DFT results

## Ge₉Si (I-4m2), -2.4% biaxial strain parallel to (001)
GFN1-xTB (tight binding) results
elastic strain energy: 9.768 meV per atom
mean in-plane stress σ∥ (positive = tensile): -2.746 GPa

## PdCo₃Si₄ (R3)
GFN1-xTB (tight binding) results
remark: without LO-TO splitting
highest-frequency Γ mode without LO–TO splitting: 380 cm⁻¹

## Ge₂Ga₂Te₅ (P-3m1), (0001)-plane biaxial strain: +2.4%, cell clamped out of plane
rVV10 results
remark: doubtful: the k-mesh, or the interpolation on it, may be too coarse
density of electronic states g(E) within roughly 0.2 eV on either side of the Fermi level: 0.453 states/eV per atom

## beta-Si₃N₄
PBE results
remark: doubtful
enthalpy of formation: -1.0 eV per atom
lab value: formation enthalpy -828 kJ/mol (powder, 298.15 K, fluorine combustion calorimetry)

## NbFe6Ge6 (P6/mmm), spins alternating (0001) planes
revPBE results
total magnetic moment per atom: 0.0 μ_B/atom

## Zn₂HgSe₃ (Immm)
MACE-MPA-0 (machine-learned potential) results
mean atomic volume: 21 Å^3/atom

## GeSnF₂I₂, ultrathin sheet
HSE06 results
calculated minimum vertical band gap: 2.848 eV

## hexagonal BaBr₂
HSE06@PBE results
calculated E_gap: 5.0 eV

## Ni₂RuTa (P4/mmm)
PBE results
remark: without LO-TO splitting
highest-frequency Γ mode without LO–TO splitting: 252 cm⁻¹

## NaSb (P4/mmm)
PET-OMat-S (machine-learned potential) results
mean atomic volume: 26 Å^3/atom
lab value: NaSb (P21/c): volume 29.80 Å³/atom (diffraction)

## hexagonal BiNa₃ (P6₃/mmc)
r2SCAN results
calculated E_gap: 0.3 eV
lab value: BiNa3 (6-layer polytype, P63/mmc): band gap 0.07 eV (film, 4 layers, 4.5 K, scanning tunnelling spectroscopy)

## GeSi3 (R3m), at 1.5 GPa
optB86b-vdW results
mean atomic volume: 21 Å^3/atom